Calculated properties

* NaMnF3 (R3c): r2SCAN+U shifted to the HSE06 gap refractive index extrapolated to infinite wavelength 1.43, electronic part of the relative permittivity (εel) 2.06, n at 589 nm 1.44, birefringence Δn at long wavelengths 0.002, double refraction for 589 nm light 0.002, Abbe's number 70; vs expt.: NaMnF3 (Pnma): refractive index = 1.425 (powder, at 589 nm, grain immersion in white light)